Formula	Symmetry	System	Method	Remark	Result	experiment
Ba2IrNiO6	Fm-3m	-	SCAN	-	theoretical energy gap 0.63 eV	-
Ga2SeTe2	Imm2	-	DFT (LDA)	doubtful: the k-points may have missed a band edge, or a crossing of bands	theoretical energy gap 0.83 eV	Ga2SeTe2 (defect zincblende with ordered vacancy planes, F-43m): band gap = 1.22 eV (optical transmission and reflectance)
BaPtCuGe2	I-4m2	-	DFT (LDA)	-	density of states within about 0.2 eV of the Fermi energy 0.575 states/eV per atom	-
cubic CaF2	-	-	DFT (LDA)	-	atomic volume 12.6 A^3/atom	volume = 13.59 Å³/atom (diffraction)
Cd3Mg2STe4	R3m	-	AK13	-	theoretical Eg^dir 1.714 eV	-
Mg2Hg2Se3Te	P3m1	-	DFT-HSE06	-	atomic volume 29.6 A^3/atom	-
VIrCo	P63/mmc	+1.5% biaxial strain in (0001), no Poisson relaxation	SG4	-	density of states within about 0.2 eV of the Fermi energy 0.728 states/eV per atom; E(ε) − E(0) 12.17 meV/atom; mean in-plane normal stress in the tension-positive convention 10.46 GPa	-
MnFe2ZnN	P4/mmm	under biaxial strain of +1% in the (110) plane	DFT-r2SCAN	-	net spin moment 1.63 μB per atom	-
zinc-blende AlP	-	[110] axis strained uniaxially by -1%	DFT-HSE06	-	theoretical energy gap 2.25 eV	unstrained AlP (F-43m): band gap = 2.45 eV (300 K, indirect absorption edge)
ZrW2S5Se	Cm	at 3 GPa	DFT-HSE06	-	theoretical energy gap 0.00 eV	-
wurtzite BP	-	[0001] axis strained uniaxially by -1.6%	DFT-r2SCAN	-	theoretical energy gap 1.21 eV	unstrained BP (F-43m): band gap = 2.0 eV (300 K)
K3AgCl4	Cmmm	-	r2SCAN+D4	-	ε(0) 7.8	-